| Formula | Space group | System | Method | Remark | Result | experiment |
|---|---|---|---|---|---|---|
| Bi2InSbTe6 | - | free-standing 2D crystal | r²SCAN+D3(BJ) | doubtful | IP 5.3 eV | - |
| monoclinic ordered Si0.375Ge0.625 | Cm | +1% biaxial strain parallel to (001) | Tersoff (force field) | - | strain energy per atom 2.330 meV per atom; ⟨σ∥⟩ (tension positive) 1.705 GPa | - |
| trigonal MgCd2S2Se | P3m1 | - | SevenNet-0 (machine-learned potential) | - | average volume per atom 26 A^3/atom | - |
| 2H-WSe2 | P6_3/mmc | - | DFT (r2SCAN) | - | calculated minimum direct energy gap 1.628 eV | smallest direct gap 1.69 eV (as the energy of the A exciton, extrapolated to 0 K, by reflectance contrast spectroscopy, on a flake 20 nm thick) |
| wurtzite ZnS | P6_3mc | - | DFT-PBE | - | lowest optical phonon frequency at Γ (imaginary shown as negative) 66.99 cm^-1; ⟨ε∞⟩ 5.846; n∞ (orientational average) 2.418; refractive index difference ne − no 0.023 | ZnS (phase not stated): electronic permittivity 5.07 (300 K); ZnS (sphalerite, F-43m): refractive index 2.37 (at 589 nm); ZnS (wurtzite, P63mc): size of the birefringence 0.004 (single crystal, at 1400 nm) |
| VNb5N6 | P-6m2 | -1% biaxial strain in the (11-20) plane | DFT-PBE | - | lattice strain perpendicular to the (11-20) planes 0.653 % | - |
| rhombohedral NaSbTe2 | R-3m | under uniaxial strain of +3.6% in the [0001] direction, other dimensions fixed | DFT-PBEsol | - | lowest optical phonon frequency at Γ (imaginary shown as negative) 80.05 cm^-1 | - |
| rhombohedral PtCuOSe | R3m | - | DFT-PBEsol | - | average DOS within approximately ±0.2 eV of the Fermi level 0.640 states/eV per atom; average band velocity magnitude at EF 3.797 10⁵ m/s | - |
| hexagonal In2Ga | P-62m | - | DFT-PBE | doubtful | average DOS within approximately ±0.2 eV of the Fermi level 0.409 states/eV per atom | - |
| orthorhombic In2VPO8 | Amm2 | +2.4% biaxial strain parallel to (001) | DFT-PBEsol | - | electron effective mass 0.53 mₑ | - |
| orthorhombic ordered Ti0.5Hf0.5O2 | Cmmm | +0.8% biaxial strain parallel to (001) | hybrid DFT (HSE06) | - | calculated minimum direct energy gap 3.850 eV | - |
| beta-Si3N4 | - | +2.4% biaxial strain parallel to (0001) | MACE-MPA-0+D3(BJ) (machine-learned potential) | - | average volume per atom 11 A^3/atom | unstrained Si3N4 (P63/m): volume 10.40 Å³/atom (295 K, diffraction) |
| SnGe3Se4 | Pm | +3% biaxial strain in the (001) plane, other dimensions held | rev-vdW-DF2 | - | electron effective mass 0.27 mₑ | - |
| 2H-SiC | P6_3mc | starting from the wurtzite structure | vdW-DF-C09 | - | enthalpy of formation -0.3 eV per atom | SiC (β, cubic, F-43m): formation enthalpy -65.3 kJ/mol (298 K) |
| rhombohedral BiSb3SeTe5 | R3m | shear strain of +2.25% between the [100] and [010] directions | PBE+D3(BJ) | - | strain energy per atom 1.482 meV per atom; σ_shear 0.674 GPa | - |
| SnO2 | P42/nmc | - | DFT-PBEsol | doubtful: the cell is unstable against strain in DFT | stiffness matrix element C11 274.1 GPa; stiffness matrix element C12 249.6 GPa; stiffness matrix element C13 75.93 GPa; stiffness matrix element C33 211.3 GPa; stiffness matrix element C44 -16.16 GPa | - |